DFT (PBEsol) run on cubic Ca2HN(110) surface (space group Fd-3m), 8.8 Å thick film finished: computed bandgap energy = 0.97 eV
DFT (PBEsol) run on orthorhombic Al3AsInPSb2 (space group Amm2) finished: average electron effective mass = 0.15 m_e
r2SCAN meta-GGA run on CaAgCu4 (space group F-43m), neutral Cu vacancy, 24-atom cell, from the pure elements finished: energy of formation = 0.81 eV
r2SCAN+D4+SOC run on rhombohedral AuBa3(11-20) surface (space group R-3m), 9.2 Å thick film finished: WF = 2.35 eV
r2SCAN meta-GGA run on monoclinic BaCoO8S2 (space group C2/m), neutral interstitial cobalt (Co_i), simulation box of 36 atoms finished: max. displacement of host atoms = 0.364 angstrom
N12 run on tetragonal AsPt3Y (space group I4mm), nickel atom occupying a platinum lattice site (Ni_Pt) (8-fold site), substituted fraction x = 1/15 finished: N(E) within ~0.4 eV of EF = 0.484 states/eV per atom
DFT (PBEsol) run on monoclinic Cd2Hg4Se7Te5Zn6 (space group C2) finished: V/N = 27.6 Å3/atom
SevenNet-0 (machine-learned potential) run on orthorhombic CuRhS4Si (space group Imma), neutral interstitial silicon (Si_i), 56 atoms per supercell, pure elements as reference finished: energy of formation = 0.55 eV
DFT (PBEsol) run on rhombohedral Ni2Ti2Zn3 (space group R-3m) finished: V/N = 13.5 Å3/atom
BEEF-vdW run on rhombohedral BaIrNiZn(11-20) surface (space group R3m), 4.3 Å thick film (remark: doubtful: it includes the strain energy of another functional's geometry) finished: E_surf = 0.99 J/m2
DFT (PBEsol) run on trigonal Cl6Cs2Sn (space group P-3m1) finished: V/N = 30.6 Å3/atom; vs experiment: Cl6Cs2Sn (Fm-3m): volume = 30.77 Å³/atom (diffraction)
HSE06 hybrid DFT run on La2ZrTiSi2 (space group P-4m2) (remark: doubtful: it includes the strain energy of another functional's geometry) finished: ΔH_mix relative to LaZrSi (P4/nmm) and LaTiSi (P4/nmm) = 5.192 meV/atom
optB88-vdW run on cubic CoHfMnNb(110) surface (space group F-43m), 4.3 Å thick film finished: net spin moment = 0.44 Bohr magnetons per atom
DFT (PBEsol) run on Rb2HOBr (space group P21/m), (010) surface, 4.4 Å film finished: E_vac − E_VBM = 4.74 eV
vdW-DF-C09 run on Mg3ZnO4 (space group Imm2), (100) surface, 3.5 Å film finished: conduction band minimum below the vacuum level = 2.59 eV
DD-r2SCANH run on monoclinic CuS3SrY (space group P21/m) finished: computed widest gap in the density of states around EF = 2.104 eV, computed highest occupied to lowest unoccupied eigenvalue gap = 2.104 eV